crystal & space group & system & experimental value & method & result \\
\hline
In2S3 & R-3c & +2.4% biaxial strain in the (0001) plane & - & BLYP & elastic strain energy 10.08 meV per atom; average in-plane normal stress (+ tensile, − compressive) 2.611 GPa \\
SnHfSr$_{2}$O$_{6}$ & P4/mmm & - & - & HSE06@PBE & calculated energy band gap 4.47 eV \\
VGeSi & F222 & - & - & PET-OMat-S (machine-learned potential) & average volume per atom 13.8 Å³ per atom \\
ZnCoSn$_{2}$S$_{4}$ & P4/mmm & in the unit cell of Pb$_{2}$CoZnS$_{4}$ & - & DFT (PBEsol) & average nearest-neighbour interatomic distance 2.355 Å; mean distance d$_{avg}$ of the 8 nearest atoms from the Sn site 3.074 Å \\
MoN & P6$_{3}$/mmc & (10$\bar{1}$0) biaxial strain, ε = +1.6% & - & PET-OMat-S (machine-learned potential) & elastic strain energy 11.30 meV per atom; average in-plane normal stress (+ tensile, − compressive) 10.75 GPa \\
ZnPb$_{3}$SSe$_{3}$ & R3m & - & - & DFT (PBE) & wavenumber of the lowest-lying optical phonon at the Brillouin zone centre (negative if imaginary) 11.81 cm-1; direction-averaged optical dielectric constant 8.847; long-wavelength index of refraction (isotropic average) 2.974 \\
rutile MoO$_{2}$ & - & - & - & DFT (PBEsol) & electronic DOS in a window of about ±0.2 eV centered on the Fermi energy 0.297 states/eV per atom \\
Fe$_{4}$AsP & P4mm & - & - & SevenNet-0 (machine-learned potential) & elastic stiffness constant C$_{11}$ 168.4 GPa; elastic stiffness constant C$_{12}$ 97.52 GPa; elastic stiffness constant C$_{13}$ 114.6 GPa; elastic stiffness constant C$_{33}$ 273.4 GPa; elastic stiffness constant C$_{44}$ -41.36 GPa \\
TlScS$_{2}$ & P6$_{3}$/mmc & (10$\bar{1}$0) biaxial strain, ε = +1% & - & DFT (PBEsol) & wavenumber of the lowest-lying optical phonon at the Brillouin zone centre (negative if imaginary) 33.05 cm-1; direction-averaged optical dielectric constant 9.301; long-wavelength index of refraction (isotropic average) 3.050 \\
HfS2 & P42/mnm & - & HfS2 (hexagonal, P-3m1): density = 6.03 g/cm³ (theoretical density) & DFT (PBEsol) & volumetric mass density 6.061 g cm⁻³; average nearest-neighbour interatomic distance 2.495 Å; cell length a 6.029 Å; c-axis length 3.657 Å; mean distance d$_{avg}$ of the 6 nearest atoms from the Hf site 2.519 Å \\
Co$_{6}$MgGe$_{6}$ & P6/mmm & (10$\bar{1}$0) biaxial strain, ε = +0.5% & unstrained Co6MgGe6 (P6/mmm): a = 5.071, c = 7.745 Å (diffraction) & DFT (PBE) & c-axis length 7.753 Å; volumetric mass density 7.825 g cm⁻³; average nearest-neighbour interatomic distance 2.456 Å; minimum first-shell distance around Co 2.425 Å; d$_{max}$ from Co to its first coordination shell 2.634 Å; strain along the (10$\bar{1}$0) plane normal -0.309 % \\
TiSiC$_{2}$ & P3m1 & (0001) biaxial strain, ε = +2% & - & PBE0 & calculated energy band gap 2.40 eV \\